Within HSE06 hybrid DFT, orthorhombic Li$_2$O (Pnma) (-0.8% uniaxial deformation along [100]) is found to have a calculated band gap of 7.55 eV. In the lab, unstrained Li2O (Fm-3m) shows a band gap of 8.0 eV.
Within r2SCAN meta-GGA, monoclinic ordered NaLaSe$_{1.5}$S$_{0.5}$ (Cm) is found to have a mean electronic relative permittivity of 5.172 and a long-wavelength refractive index (mean over directions) of 2.274.
Within r2SCAN meta-GGA, triclinic ordered Ba$_{0.5}$Sr$_{0.5}$C$_2$ (P$\bar{1}$) is found to have a highest zone-centre vibration of the computed cell of 1913 cm⁻¹ and an energy of mixing from BaC2 and SrC2 in the C2/c structure of 1.075 meV/atom.
Within r²SCAN+SOC, HfZr2N (C2) is found to have a volume of 18.0 Å³/atom.